DFT results

Formula  Symmetry  Case  Method  V/N [Å^3/atom]  experiment
orthorhombic SnSi2O6  C222, no. 21  -  DFT-PBEsol  16.3  -
orthorhombic NbHf3O8  Pmm2, no. 25  -2.25% uniaxial deformation along [001]  DFT-PBE  10.9  -
trigonal TiSiC2  P3m1, no. 156  P3m1-type order, 38% pairs of dissimilar atoms  DFT-PBE  11.8  -
ScTaO4  P-4m2  -  DFT-PBE  10.8  -
monoclinic Nb8As3P5  Cm, no. 8  biaxially strained by +2% in the (001) plane  DFT (r2SCAN)  17.0  -
orthorhombic W5GeSi2  Ima2, no. 46  biaxially strained by +1.2% in the (100) plane  DFT-PBEsol  14.7  -
cubic Au3Si  Fm-3m, no. 225  -  PET-OMat-S (machine-learned potential)  17.5  -
trigonal ZnHgSe2  P3m1, no. 156  +2% uniaxial deformation along [0001]  DFT-PBEsol  25.8  -
MoAs2  C2/m  -  DFT-PBEsol  16.6  MoAs2 (C2): volume = 16.77 Å³/atom (diffraction)
trigonal CrHfSb2  P-3m1, no. 164  biaxially strained by +2% in the (0001) plane  DFT-PBEsol  21.9  -
orthorhombic Zn3Sn2CuO6  Pmm2, no. 25  pressure: 6 GPa  PBE+D3(BJ)  12.4  -
tetragonal Mo2N (dimolybdenum nitride)  I4_1/amd, no. 141  biaxially strained by +1% in the (110) plane  DFT-PBE  12.2  unstrained Mo2N (I41/amd): volume = 11.76 Å³/atom (diffraction)
orthorhombic Ga2In2P3Sb  Amm2, no. 38  biaxially strained by +2% in the (010) plane  MACE-MPA-0 (machine-learned potential)  26.4  -
beta-cristobalite SiO2  I-42d  -  DFT (LDA)  14.8  SiO2 (P3121): volume = 12.56 Å³/atom (diffraction)
TiRuO4  P-421m  -1% biaxial strain in the (100) plane  MACE-MPA-0 (machine-learned potential)  10.8  -
Sc2In2GaN5  R3m  +0.75% biaxial strain in the (0001) plane  PET-OMat-S+D3(BJ) (machine-learned potential)  11.6  -